DFT results

* Ga3AlPBi2As in Pmm2: PET-MAD-S 1.6 (machine-learned potential) shear modulus (Hill average) 31.70 GPa, Young's modulus (Hill average) 79.49 GPa, highest zone-centre vibration of the computed cell 369.3 cm⁻¹, energy of mixing from Ga3AlPAs3 and Ga3AlPBi3 in the Pmm2 structure 51.34 meV/atom, Poisson's ratio (Hill average) 0.254, longitudinal speed of sound in a polycrystal 4.014 km/s
* CaAuCuSi2 in I-4m2: MACE-MPA-0 (machine-learned potential) lowest optical phonon at the zone centre (negative if imaginary) 66.88 cm⁻¹
* ZrTi2S4Se2 in No. 156: LDA (VWN) calculated band gap 0.00 eV
* Rb2HfCl4Br2 in I4/m: HSE06 hybrid DFT lowest optical phonon at the zone centre (negative if imaginary) 30.27 cm⁻¹
* Ga2PSb in No. 156, +1% uniaxial strain along [1-100]: r2SCAN meta-GGA density of states within about 0.2 eV of the Fermi level 0.025 states/eV per atom, energy relative to the unstrained cell 0.814 meV/atom, uniaxial stress, positive in tension 1.063 GPa
* AuRb3KICl2 in No. 6: CAM-B3LYP calculated smallest direct gap 6.374 eV
* MgCd2WO6 in R3: DFT (PBEsol) volume 11.6 Å³/atom
* Hf2TeSe in No. 7: MS-B86bl volume 21.2 Å³/atom
* PbSi2Ge3 in No. 44: DFT (PBEsol) volume 24.1 Å³/atom
* MgZn2Ga3 in Cmmm: HSE06 hybrid DFT calculated band gap 0.00 eV
* Cu2NiSr in No. 160: r2SCAN meta-GGA volume 19.0 Å³/atom
* Ag2MgSiSe4 in No. 121, +3% uniaxial strain along [001], other dimensions held: N12-SX calculated band gap 1.77 eV
* CuPdLaCa in No. 216: r2SCAN meta-GGA formation energy -0.42 eV/atom
* CdKRbO2 in No. 107: M06-SX calculated band gap 3.20 eV
* PbCdLi2Br6 in No. 146: r2SCAN meta-GGA density 4.814 g/cm³, mean distance to the nearest neighbour 2.734 Å, lattice constant a 7.079 Å, lattice constant c 19.39 Å, mean distance from the Pb site to its 6 nearest neighbours 3.031 Å
* Sr2Ru4Si2AsP in Amm2, -3% uniaxial strain along [010]: HSE06 hybrid DFT (remark: without LO-TO splitting) highest zone-center phonon frequency 420 cm-1
* Zn3CdO4 in No. 115, +0.5% uniaxial strain along [001]: WC calculated band gap 0.19 eV; vs experiment: Zn3CdO4 (alloy, P63mc): band gap = 2.46 eV (film, near-band-edge luminescence)
* SrO2 in C2/c: r2SCAN meta-GGA (remark: without LO-TO splitting) highest zone-center phonon frequency 890 cm-1; vs experiment: SrO2 (I4/mmm): highest zone-centre phonon = 865 cm⁻¹ (powder, Raman)
* AgTaO3 in C2/m, +0.8% biaxial strain in the (010) plane: DFT (PBEsol) (remark: without LO-TO splitting) highest zone-center phonon frequency 907 cm-1
* open-framework silicon (Si24), +2.25% shear strain between [010] and [001]: r2SCAN meta-GGA (remark: without LO-TO splitting) highest zone-center phonon frequency 535 cm-1; vs experiment: unstrained Si (diamond cubic, Fd-3m): highest zone-centre phonon = 520 cm⁻¹ (single crystal, micro-Raman)
* Ca3BAsO3 in No. 194: MACE-MPA-0 (machine-learned potential) formation energy -2.46 eV/atom
* Ba4SSe3 in No. 123, on the lattice of Sr4SSe3: PET-OMat-S (machine-learned potential) lowest optical phonon at the zone centre (negative if imaginary) 31.10 cm⁻¹
* AlAg2 in No. 11: HISS density of states within about 0.2 eV of the Fermi level 0.190 states/eV per atom
* Ba2NaKBr6 in No. 146, -1.5% biaxial strain in the (0001) plane: r2SCAN meta-GGA (remark: without LO-TO splitting) highest zone-center phonon frequency 141 cm-1
* GaIn2AsSb2 in No. 44: r2SCAN meta-GGA lattice constant a 4.416 Å, lattice constant b 13.33 Å, lattice constant c 6.262 Å, density 5.567 g/cm³, mean distance to the nearest neighbour 2.622 Å
* BiSeO in No. 139: M06-SX calculated band gap 1.19 eV
* AgBrCl in No. 11, -1% uniaxial strain along [010]: rev-vdW-DF2 density of states within about 0.2 eV of the Fermi level 0.711 states/eV per atom
* SnGa3Ba in No. 107: HSE06 hybrid DFT density of states within about 0.2 eV of the Fermi level 0.221 states/eV per atom
* AlGa2P2Sb in No. 119, at 1.5 GPa: r2SCAN meta-GGA (remark: without LO-TO splitting) highest zone-center phonon frequency 425 cm-1
* La2BiSb in P4/mmm: PET-OMat-S (machine-learned potential) volume 36.0 Å³/atom
* Zn2BeS3 in No. 44, at 9 GPa: r2SCAN meta-GGA (remark: without LO-TO splitting) highest zone-center phonon frequency 609 cm-1
* NiFeF6 in No. 148: r2SCAN meta-GGA (remark: doubtful: two programs disagree under PBEsol) lattice constant a 4.916 Å